{"compound": "TiP2", "space_group": "Pnma, orthorhombic", "system": "compare: mixture", "method": "PBEsol", "V_PBEsol [Å3/atom]": 13.73, "PBEsol formation energy [eV/atom]": -0.963}
{"compound": "Sc2Ni12P7", "space_group": "P-6, hexagonal", "system": "compare: mixture", "experiment": "volume = 12.20 Å³/atom (295 K, diffraction)", "method": "PBEsol", "V_PBEsol [Å3/atom]": 11.57, "PBEsol formation energy [eV/atom]": -0.852}
{"compound": "Ni3In", "space_group": "Pm-3m", "system": "compare: mixture", "experiment": "Ni3In (P63/mmc): formation enthalpy = -46.93 kJ/mol, or -0.1216 eV/atom (298.15 K, experimental value quoted from Schmid)", "method": "PBEsol", "V_PBEsol [Å3/atom]": 12.48, "PBEsol formation energy [eV/atom]": -0.065, "maximum atomic moment m_max at the PBEsol level [μB]": 0.25}
{"compound": "Sc2Fe", "space_group": "I4/mmm", "system": "compare: elements", "method": "PBEsol", "V_PBEsol [Å3/atom]": 18.11, "PBEsol formation energy [eV/atom]": -0.142, "maximum atomic moment m_max at the PBEsol level [μB]": 0.00}
{"compound": "Sc3RhC4", "space_group": "C2/m, monoclinic", "system": "compare: mixture", "experiment": "volume = 11.55 Å³/atom (diffraction)", "method": "PBEsol", "V_PBEsol [Å3/atom]": 11.31, "PBEsol formation energy [eV/atom]": -0.578}
{"compound": "Y2Rh2Au", "space_group": "Cmmm", "system": "compare: elements", "method": "PBEsol", "V_PBEsol [Å3/atom]": 20.28, "PBEsol formation energy [eV/atom]": -0.720}
{"compound": "HfTaC2", "space_group": "R-3m", "system": "compare: mixture", "method": "PBEsol", "V_PBEsol [Å3/atom]": 11.52, "PBEsol formation energy [eV/atom]": -0.878}
{"compound": "TiN", "system": "compare: elements", "experiment": "volume = 9.49 Å³/atom (diffraction), formation enthalpy = -334 kJ/mol", "method": "PBEsol", "V_PBEsol [Å3/atom]": 9.29, "PBEsol formation energy [eV/atom]": -1.920}
{"compound": "CaCuBi", "space_group": "P6_3/mmc, hexagonal", "system": "compare: mixture", "method": "PBEsol", "V_PBEsol [Å3/atom]": 23.97, "PBEsol formation energy [eV/atom]": -0.491}